DFT results

Crystal & Space group & Case & Functional & Remark & Result & lab value \\
\hline
YLaSe$_4$ & C2/m & - & HSE & - & Debye temperature from elastic constants 216.3 K & - \\
BaO & P63/mmc & - & GGA-PBEsol & without LO-TO splitting & highest Γ-point phonon frequency 253 cm⁻¹ & BaO (Fm-3m): highest zone-centre phonon = 146 cm⁻¹ (infrared TO mode) \\
Sn$_3$TeS$_2$Se$_3$ & P3m1 & - & r2SCAN+rVV10 & - & lowest Γ-point phonon frequency excluding acoustic modes (imaginary reported as negative) 16.98 cm⁻¹ & - \\
alpha-nitrogen & Pa$\bar{3}$ & at 3 GPa & vdW-DF-cx & doubtful: the result may have an error that comes from the set-up or the analysis & lowest Γ-point phonon frequency excluding acoustic modes (imaginary reported as negative) 84.09 cm⁻¹ & - \\
Ca$_3$GeF$_2$ & Cmcm & on the lattice of Ca3SnF2 & HSE & without LO-TO splitting & highest Γ-point phonon frequency 393 cm⁻¹ & - \\
ordered Zn$_{0.5}$Hg$_{0.5}$S & P3m1 & - & SevenNet-l3i5+D3(BJ) (machine-learned potential) & - & G$_{VRH}$ 17.41 GPa; modulus of elasticity (Hill average) 47.85 GPa; single-crystal elastic constant C11 84.17 GPa; single-crystal elastic constant C12 53.07 GPa; single-crystal elastic constant C13 46.51 GPa; single-crystal elastic constant C33 115.5 GPa & - \\
CaSr$_3$S$_3$O & Amm2 & - & r²SCAN & - & low-frequency dielectric constant 12.3 & - \\
silicon phosphide & R$\bar{3}$m & +2% biaxial strain in the (0001) plane & rev-vdW-DF2 & - & cell volume per atom 21.0 Å³/atom & unstrained SiP (Cmc21): volume = 20.64 Å³/atom (293 K, diffraction) \\
ordered Ga$_{0.5}$Al$_{0.5}$As & P3m1 & +1.5% biaxial strain in the (0001) plane & DD-RSH-CAM & - & calculated energy band gap 1.37 eV & - \\
SnTaV$_2$ & Cmcm & - & BLYP & - & density of electronic states g(E) within roughly 0.2 eV on either side of the Fermi level 0.878 states/eV per atom & - \\
Al$_3$BP$_4$ & P$\bar{4}$m2 & - & r²SCAN & without LO-TO splitting & highest Γ-point phonon frequency 638 cm⁻¹ & - \\
ordered W$_{0.5}$Mo$_{0.5}$Rh & P4/mmm & - & GGA-PBEsol & - & directionally averaged resistivity–mean free path product 7.500 10⁻¹⁶ Ω m²; product of resistivity and electron mean free path in the ab plane 6.981 10⁻¹⁶ Ω m²; ρλ along the c-axis 8.810 10⁻¹⁶ Ω m²; ν (Hill average) 0.270; longitudinal acoustic velocity (polycrystalline average) 6.160 km s⁻¹; S-wave velocity of the polycrystalline material 3.457 km s⁻¹ & - \\